Computed values

Crystal & Space group & System & measured & Method & Remark & Result \\
\hline
BaTeSe (100) & Imm2 & 8.7 Å film & - & MS-B86bl & - & theoretical band gap 0.00 eV \\
Ni$_4$Ti (110) & I4/m & 11.9 Å film & - & WC & - & density of states N(E) averaged over approximately E$_F$ ± 0.2 eV 1.195 states/eV per atom \\
Zn$_4$Cu$_5$Ag (101) & P4/mmm & 5.7 Å film & - & DFT (LDA) & doubtful: it includes the strain energy of another functional's geometry & γ$_{surf}$ 1.71 J/m2 \\
BeCs$_4$P$_2$ & R-3m & - & - & r2SCAN+SOC & doubtful: it includes the strain energy of another functional's geometry & ΔH$_f$ -0.51 eV atom⁻¹ \\
CoNdAsO (101) & P4/nmm & 3.5 Å film & bulk CoNdAsO (P4/nmm): band gap 0 eV (metallic, no gap) & PBEsol+DMFT & 4f levels left out & theoretical band gap 0.00 eV \\
CuIr$_2$Sr$_2$Si$_3$ & Amm2 & neutral O interstitial ($\mathrm{O_{i}}$), 32-atom cell & - & rMS-RPBEl & - & density of states N(E) averaged over approximately E$_F$ ± 0.4 eV 0.373 states/eV per atom \\
SrCa3Mg4 & P4/mmm & - & - & DFT-r2SCAN & - & density of states N(E) averaged over approximately E$_F$ ± 0.4 eV 0.803 states/eV per atom \\
Rb$_4$CsBr$_5$ & I4/mmm & - & - & DFT-PBEsol & - & G$_{Hill}$ 6.56 GPa; isotropic Young's modulus in the Voigt–Reuss–Hill (VRH) scheme 16.93 GPa; c$_{11}$ 21.85 GPa; c$_{12}$ 14.50 GPa; c$_{13}$ 4.09 GPa \\
Sr$_2$NF & Fd-3m & - & - & DFT-PBEsol & without LO-TO splitting & highest phonon wavenumber at q = 0 (without LO–TO splitting) 453 cm⁻¹ \\
Mg$_3$SiGe & Pmc2$_1$ & - & - & DFT-r2SCAN & - & mean nearest-neighbour distance of Ge 2.404 angstrom \\
CoPd3Ni3 & R3m & - & - & MACE-MPA-0 (machine-learned potential) & - & cell volume per atom 13.1 Å³/atom \\
HfYN$_2$ (11-20) & R-3m & 9.8 Å film & - & DFT-PBEsol & - & work function Φ 2.72 eV \\